DFT results

| compound | space group | case | experimental value | method | remark | result |
|---|---|---|---|---|---|---|
| Rb$_{3}$MnO$_{4}$ | P2$_{1}$/m | - | - | r²SCAN+U | the magnetic order is undecided | largest atomic moment 1.55 μB; magnetisation 0.14 T; lead of parallel spins over the best other order 0.0 meV per magnetic atom |
| CrWCl$_{6}$ | P312 | - | - | r²SCAN+U | - | volume 25.3 Å³/atom |
| Ba2SnAs2Se6 | P-3 | - | - | HSE | - | calculated band gap 1.71 eV |
| As4TeSe2 | Cm | - | - | r²SCAN+rVV10 | - | formation energy -0.02 eV/atom |
| Cu2HfN2 | P-3m1 | - | - | HSE | - | calculated least direct gap 0.55 eV; density 10.05 g/cm³; energy above competing phases 334 meV/atom |
| BaLu$_{2}$S$_{4}$ | Cmcm | start: r²SCAN | - | GW (G0W0 from r²SCAN) | - | calculated band gap 2.65 eV |
| Rb$_{2}$LiScCl$_{6}$ | Fm$\bar{3}$m | - | - | r²SCAN+rVV10 | - | density 2.89 g/cm³; energy above competing phases -18 meV/atom; cohesive energy 3.96 eV/atom |
| KV4O8 | C2/m | - | KV4O8 (I4/m): volume 11.13 Å³/atom (diffraction) | r²SCAN+U | - | volume 11.2 Å³/atom |
| Cu$_{2}$InAlS$_{4}$ | I$\bar{4}$2m | - | - | HSE | - | volume 20.0 Å³/atom |
| KBS$_{2}$O$_{8}$ | P1 | - | - | HSE | - | calculated band gap 8.36 eV |
| (P$_{4}$S$_{4}$)(NH$_{3}$)$_{2}$ | P1 | gap: HSE06, wavelength: 589, thickness: 500 | - | r²SCAN+D4 with independent particles and HSE06's gap, where absorption reaches 1 per μm | by direct transitions alone, 0.34 eV above the indirect gap | photon energy at which absorption reaches 1 per μm 3.56 eV |
| Cs$_{2}$SnI | I$\bar{4}$ | - | - | r²SCAN+rVV10 | - | density 4.06 g/cm³; energy above competing phases 71 meV/atom; cohesive energy 2.67 eV/atom |
| NiRh$_{3}$As$_{2}$ | P$\bar{4}$m2 | - | - | GGA-PBE | - | volume 14.2 Å³/atom |
| HfNi$_{4}$B$_{4}$ | P4$_{2}$/nmc | treated as non-magnetic | - | r²SCAN | - | volume 9.3 Å³/atom |
| CoMn3Te4 | P-42m | - | - | r²SCAN+rVV10 | - | volume 28.1 Å³/atom |
| K2ZnS2 | Ibam | - | band gap 3.9 eV (powder, diffuse reflectance) | r²SCAN | - | calculated band gap 3.29 eV |
| BaTa2V2O11 | R-3m | - | band gap 2.36 eV (powder, UV-vis diffuse reflectance) | HSE | - | calculated band gap 4.11 eV |
| Sc2NiB6 | Cmmm | - | - | GGA-PBE | - | net magnetic moment 0.00 μB/atom |
| Li$_{4}$TlRuO$_{6}$ | C2 | - | - | r²SCAN | - | net magnetic moment 0.00 μB/atom |
| alpha-cristobalite GeO2 | P41212 | - | GeO2 (P42/mnm): volume 9.26 Å³/atom (diffraction) | HSE | - | volume 15.6 Å³/atom |
| Mg$_{5}$Al$_{2}$Po$_{3}$Se$_{5}$ | Cm | - | - | HSE | - | calculated band gap 2.48 eV |
| rubidium tribromide | Pnma | - | - | r²SCAN+rVV10 | - | density 3.97 g/cm³; energy above competing phases -47 meV/atom; cohesive energy 2.38 eV/atom |
| LiBeBO$_{3}$ | P6$_{3}$/m | - | - | r²SCAN | - | net magnetic moment 0.00 μB/atom |
| LiTi$_{2}$B$_{6}$ | P6/mmm | - | - | GGA-PBE | - | net magnetic moment 0.00 μB/atom |
| Th$_{2}$IrS | R$\bar{3}$m | - | - | r²SCAN | - | volume 25.8 Å³/atom |
| Ag$_{6}$V$_{2}$F$_{9}$ | P1 | - | - | r²SCAN+U | - | volume 13.9 Å³/atom |
| orthorhombic cesium dihydrogen arsenate | - | - | - | r²SCAN | - | electronic permittivity by r2SCAN 2.41 |
| β-tridymite silica | P6$_{3}$/mmc | - | SiO2 (phase not stated): formation enthalpy -910.9 kJ/mol (298 K) | r²SCAN | - | formation energy -3.00 eV/atom |
| CsVI$_{3}$ | P6$_{3}$/mmc | - | - | a test of r²SCAN+rVV10's magnetic order (no splitting calculated) | - | mean altermagnetic splitting in HSE06 0.000 eV |
| Ag$_{2}$VO$_{4}$ | C2/m | - | - | HSE | - | calculated least direct gap 1.15 eV |
| WNiP | P$\bar{6}$2m | compare: mixture | - | PBEsol against the same mixture | - | energy in PBEsol above the mixture of its competing phases -7 meV per atom |
| RbLiMgSe$_{2}$ | I$\bar{4}$m2 | - | - | HSEsol | - | calculated least direct gap 3.64 eV; density 3.58 g/cm³; energy above competing phases -28 meV/atom |